Computed values

With HSE06, we obtain for Ag3O8P2Sc (space group #12) a calculated band gap of 3.31 eV.
Calculations on CoTi2 (space group #63) with r2SCAN yield a calculated band gap of 0.00 eV. When CoTi2 (Fd-3m) is measured, the band gap is 0 eV (a metal, no gap).
With HSE06, we obtain for Sr2BiTe (space group Cmcm) a calculated band gap of 0.00 eV.
Calculations on Li3TlRh2O6 (space group C2/m) with r2SCAN yield a calculated band gap of 1.74 eV.
Calculations on Bi2HgPuO8 (space group Cmmm) with r2SCAN yield a calculated band gap of 0.00 eV.
With HSE06, we obtain for OS2Sm2 (space group #14) (remark: 4f levels left out) a calculated band gap of 3.37 eV.
With HSE06, we obtain for BaBr8Co2Cs (space group #2) a calculated band gap of 1.15 eV.
Calculations on C32H32N2O3 (space group #5) with HSE06 yield a calculated band gap of 4.36 eV.
With r2SCAN, we obtain for CaPbPd (space group #189) a calculated band gap of 0.00 eV.
Calculations on As2MoS (space group #12) with HSE06 yield a calculated band gap of 0.00 eV.
Calculations on AmKNb4O12 (space group #38) with HSE06 yield a calculated band gap of 2.62 eV.
Calculations on Cu2FeNi (space group #160) with HSE06 yield a calculated band gap of 0.00 eV.
With HSE06, we obtain for CdF6Ir (space group #148) a calculated band gap of 2.08 eV.
Calculations on KNbSi2O7 (space group P4bm) with HSE06 yield a calculated band gap of 5.27 eV.
Calculations on inverse spinel cobalt orthotitanate (space group #74) with HSE06 yield a calculated band gap of 2.11 eV.
Calculations on Cs2Ni3Te4 (space group #69) with HSE06 yield a calculated band gap of 1.39 eV.
Calculations on FO4Rb3S (space group #140) with HSE06 yield a calculated band gap of 7.06 eV.
With HSE06, we obtain for B2IrO6Rh (space group #148) a calculated band gap of 3.01 eV.
With HSE06, we obtain for Cu3Se2 (space group #155) a calculated band gap of 0.00 eV.
With HSE06, we obtain for C7H5CuN5O3 (space group #2) a calculated band gap of 4.02 eV.
With HSE06, we obtain for AgCl5Cs2Pd (space group #123) a calculated band gap of 1.50 eV.
With r2SCAN, we obtain for AlLiPdSc (space group #216) a calculated band gap of 0.00 eV.
Calculations on Ag2InMgZn (space group #156) with r2SCAN yield a calculated band gap of 0.00 eV.
With r2SCAN+rVV10, we obtain for AuSb4Te7 (space group #164) a calculated band gap of 0.00 eV.